Computed values

Ge1 P4 Sn1 Sr2 in I-4; HSE; calculated band gap 1.57 eV
Mg3NbAu4 in P4/mmm, +1% biaxial strain in the (001) plane; r²SCAN; strain normal to the (001) plane -1.403 %
Al1 Mn2 in I4/mmm, (110) biaxial strain, ε = +1%; r²SCAN; density of states within about 0.2 eV of the Fermi level 0.930 states/eV per atom; mean Fermi velocity 2.215 10⁵ m/s; energy relative to the unstrained cell 3.197 meV/atom; mean in-plane stress, positive in tension 4.387 GPa
Pt in Im-3m; PBEsol+SOC; density of states within about 0.2 eV of the Fermi level 0.986 states/eV per atom
Cd2 Ga1 Na1 O4 in I-42m; HSE; energy of formation -1.49 eV per atom
B1 F15 O3 Te3 in P63/m, (0001) biaxial strain, ε = -1.5%; rVV10; volume 14.0 Å³ per atom [measured: unstrained B1 F15 O3 Te3 (P63/m): volume = 15.40 Å³/atom (diffraction)]
CuAu-type NiPt, (100) biaxial strain, ε = +1.2%; r2SCAN+SOC; net moment 0.60 μB per atom [measured: unstrained Ni0.5Pt0.5 (alloy, Fm-3m): saturation moment per atom = 0.22 μB (average moment per atom)]
Mn6 O1 in P-31m, uniaxially strained by -2.25% along [11-20]; CHGNet 0.3.0 (machine-learned potential) (remark: doubtful: it relaxed to a cell whose proportions differ from the given one's by over 8%); energy relative to the unstrained cell 2.326 meV/atom; uniaxial stress, positive in tension -3.470 GPa
F6 Pb1 Rb1 Rh1 in F-43m; PBEsol+DMFT; largest lasting moment of a d shell in the paramagnet 0.016 μB; largest instantaneous moment of a d shell 0.814 μB
As1 Pd1 Sr1 in P-6m2; sX-LDA; calculated band gap 0.00 eV
La2Te2HF in P-6m2; GGA-PBEsol; elastic constant C33 114.5 GPa; elastic constant C44 48.53 GPa; Poisson's ratio (Hill average) 0.246; longitudinal speed of sound in a polycrystal 4.376 km/s; transverse speed of sound in a polycrystal 2.541 km/s; elastic Debye temperature 296.8 K
Ti6PdSn in P3; OFR2; calculated band gap 0.00 eV